formula  symmetry  case  functional  remark  result  measured
Ag2TeS  Cmc21  -  MACE-MPA-0 (machine-learned potential)  -  lowest optical phonon at the zone centre (negative if imaginary) 17.19 cm⁻¹  -
Cr2SnC  R3m  -  DFT-HSE06  -  lowest optical phonon at the zone centre (negative if imaginary) 89.34 cm⁻¹  -
AgCuHgGeTe4  I-4  uniaxial [110] strain of +0.8%  DFT-r2SCAN  -  energy relative to the unstrained cell 0.250 meV/atom; uniaxial stress, positive in tension 0.365 GPa  -
Ti2TaCo  Ama2  -  MGGAC  -  density of states within about 0.2 eV of the Fermi level 1.095 states/eV per atom  -
ScHf2VC4  P2/m  biaxially strained by -1.5% in the (010) plane  DFT-r2SCAN  -  volume 11.3 Å³/atom  -
Ga4AlB3P8  Pmm2  -  TASK  -  mean electron effective mass 0.34 m_e  -
YCoIn  C2/m  -  DFT-HSE06  doubtful: it relaxed to a cell whose proportions differ from the given one's by over 8%; without LO-TO splitting  highest zone-center phonon frequency 227 cm-1  -
AgCu2PTe4  Aem2  -  TASK  -  density of states within about 0.4 eV of the Fermi level 0.435 states/eV per atom  -
RbKBi2P2O  I4mm  -  DFT-r2SCAN  -  density 5.340 g/cm³; mean distance to the nearest neighbour 2.742 Å; lattice constant a 4.813 Å; lattice constant c 16.66 Å; mean distance from the Bi site to its 2 nearest neighbours 2.407 Å  -
rhombohedral vanadium trioxide  -  biaxially strained by +0.5% in the (11-20) plane  MACE-MPA-0 (machine-learned potential)  -  volume 10.7 Å³/atom  unstrained V2O3 (R-3c): volume = 9.91 Å³/atom (diffraction)
ZnCd3SeTe3  R3m  -  PET-OMAD-S (machine-learned potential)  -  shear modulus (Hill average) 14.77 GPa; Young's modulus (Hill average) 39.76 GPa; elastic constant C11 63.16 GPa; elastic constant C12 31.47 GPa; elastic constant C13 30.27 GPa; elastic constant C33 78.30 GPa  -
Ca3MgMo4O16  C2  -  DFT-PBEsol  doubtful  mean electron effective mass 8.13 m_e  -
Au5Si  C2/m  -  DFT-PBEsol  -  density of states within about 0.2 eV of the Fermi level 0.285 states/eV per atom  -
Ru2RhAl3  P4/mmm  -  DFT-HSE06  -  computed band gap 0.00 eV  -
NiCo2Cu2Al  Imm2  -  PBEsol+DMFT  -  largest lasting moment of a d shell in the paramagnet 0.985 μB; largest instantaneous moment of a d shell 1.614 μB; mass enhancement of the quasiparticles 2.548  -
CsK2MnSe4  I-42m  -  RS-DDH  -  largest spin moment on one atom 3.040 μB  -